Simulation summary

## BiCa2Br [R-3m]
PET-OMat-S (machine-learned potential) results
average volume per atom: 33.8 A^3/atom

## wurtzite BeO [P6_3mc]
rMS-RPBEl results
average volume per atom: 7.1 A^3/atom
observed: volume 6.90 Å³/atom (diffraction)

## AlInSc2N4 [R-3m], +1% uniaxial strain along [0001]
PET-MAD-S 1.6 (machine-learned potential) results
average volume per atom: 10.9 A^3/atom

## Ba3La4O9 [R32]
r2SCAN meta-GGA results
average volume per atom: 19.8 A^3/atom

## Sc2AsTe [R3m]
r2SCAN meta-GGA results
average volume per atom: 23.0 A^3/atom

## GaO [Imm2], +0.5% uniaxial strain along [010]
vdW-DF3-opt1 results
average volume per atom: 15.2 A^3/atom

## AuZrCaLi [F-43m]
PET-OMAD-S+D3(BJ) (machine-learned potential) results
average volume per atom: 19.5 A^3/atom

## P2Se5 [Fdd2]
DFT (PBEsol) results
average volume per atom: 30.3 A^3/atom
observed: P2Se5 (P21/c): volume 26.97 Å³/atom (295 K, diffraction)

## AgSbO3 [C2/m]
DFT (PBEsol) results
average volume per atom: 14.0 A^3/atom
observed: AgSbO3 (Fd-3m): volume 13.44 Å³/atom (298 K, diffraction)

## SnAu3Ag [Cm]
MACE-MPA-0 (machine-learned potential) results
average volume per atom: 19.3 A^3/atom

## ordered Mg0.4Cd0.6S [Imm2]
r2SCAN meta-GGA results
average volume per atom: 24.3 A^3/atom

## Hg5SSeTe3 [R3m]
DFT-LDA results
average volume per atom: 30.9 A^3/atom

## Al2GaP2As [P3m1], +2.25% biaxial strain in the (0001) plane
r2SCAN meta-GGA results
average volume per atom: 21.9 A^3/atom

## Ta2ZrHfN4 [Pmm2]
DFT (PBEsol) results
average volume per atom: 11.0 A^3/atom

## PtTa [Cmcm], -1.5% biaxial strain in the (010) plane
DFT (PBEsol) results
average volume per atom: 16.1 A^3/atom

## ordered Sn0.25Ge0.75O [P1]
r²SCAN+rVV10 results
average volume per atom: 16.4 A^3/atom